DFT results

Formula, Symmetry, Case, Method, Remark, Result, observed
trigonal Cs₃Sb₂Br₉, P-3m1, -, LAK, -, E_form -1.33 eV per atom, -
triclinic CsCuS₆, P-1, -, vdW-DF-cx, -, V/N 24.4 Å3/atom, volume = 25.24 Å³/atom (diffraction)
orthoferrite SmFeO₃, Pnma, -, PBE0, in its own antiferromagnetic order; 4f moments left out, net magnetization 0.00 μ_B/atom, "saturation moment per atom = 0.0082 μB (orthoferrite, in a saturating field, weak ferromagnetic moment of canted antiferromagnet)"
beta-CoAl, -, -, GGA-PBEsol, -, net magnetization 0.00 μ_B/atom, -
AlB2-type VB2, P6/mmm, -, BEEF-vdW, -, V/N 7.8 Å3/atom, volume = 7.82 Å³/atom (diffraction)
trigonal EuMg₂Sb₂, P-3m1, -, r2SCANh, -, E_form -0.96 eV per atom, -
D023 HfAl₃, -, structure relaxed at the r²SCAN level, RPA, -, E_form -0.40 eV per atom, "formation enthalpy = -148 kJ/mol (give or take 0.021, at 300 K, by direct drop calorimetry)"
Cr2O3, R-3c, -, revPBE, -, lattice parameter along the a axis 4.983 Å; cell parameter along the c axis 13.867 Å, "a = 4.952, c = 13.599 Å (corundum)"
trigonal Mn₄Nb₂O₉, P-3c1, DFT+U geometry obtained with the r2SCAN functional, HSE, on the structure from r²SCAN+U, ε_inf 4.62, -
BaY2ZnO5, Pnma, -, r²SCAN, -, energy of cohesion 6.05 eV per atom, -
orthorhombic IrGe, Pnma, -, HSE, -, E_form -0.45 eV per atom, formation enthalpy = -66.2 kJ/mol (by direct synthesis calorimetry)
ferroelectric NaNO₂, -, -, vdW-DF3-opt2, -, E_form -1.00 eV per atom, "formation enthalpy = -359 kJ/mol (rhombic, 298 K)"